Simulation summary

Hf5C2N3 (space group R-3m) was studied in LAK, where its atomic volume equals 12.1 Å³ per atom.
TaZrBa₂O₆ (space group P4/mmm, No. 123) (ε_[100] = +2%, uniaxial) was studied in DFT-PBE, where its atomic volume equals 14.7 Å³ per atom.
Within optB88-vdW, IrZrSi (space group Pnma, No. 62) is found to have an atomic volume of 16.4 Å³ per atom.
As measured, GeO2 (P3121) has a volume of 13.53 Å³/atom (diffraction). Within rigid-ion Morse (force field), alpha-quartz GeO2 (space group P3121) is found to have an atomic volume of 16.6 Å³ per atom.
Within Stillinger-Weber (force field), ZnHgTe2 (space group P-4m2) (+1.5% biaxial strain in the (001) plane) is found to have an atomic volume of 31.3 Å³ per atom.
Within PET-OMat-S (machine-learned potential), Sn₂SeTe (space group R3̄m, No. 166) is found to have an atomic volume of 30.2 Å³ per atom.
As measured, unstrained ZnCs2Br4 (Pnma) has a volume of 38.24 Å³/atom (diffraction). ZnCs₂Br₄ (space group Pnma, No. 62) (ε_[010] = +1.5%, uniaxial) was studied in DFT-r2SCAN, where its atomic volume equals 38.9 Å³ per atom.
AlBAs₂ (space group R3m, No. 160) was studied in AM05, where its atomic volume equals 18.2 Å³ per atom.